First-principles data

Within HSE06, as a correction to r2SCAN, a (001)-oriented Th₅LaK₂O₁₁N surface in P2₁/m is found to have a HSE06 ionization potential of the most stable surface of 1.49 eV and an electron affinity χ calculated with HSE06 of -2.57 eV.
AlSr₂O₃F in P4/nmm was studied in DFT-HSE06, where its theoretical electronic band gap equals 5.13 eV.
Within r2SCAN+rVV10, ZnK₂Se₂ in Ibam is found to have a density ρ of 3.49 g cm⁻³, an energy relative to competing phases of -46 meV/atom and a cohesive energy E_c of 3.01 eV/atom.
In the lab, SrB2O4 (Pbcn) shows a volume of 12.26 Å³/atom (293 K, diffraction). strontium metaborate in Pbcn was studied in DFT-r2SCAN, where its mean atomic volume equals 12.3 Å³ per atom.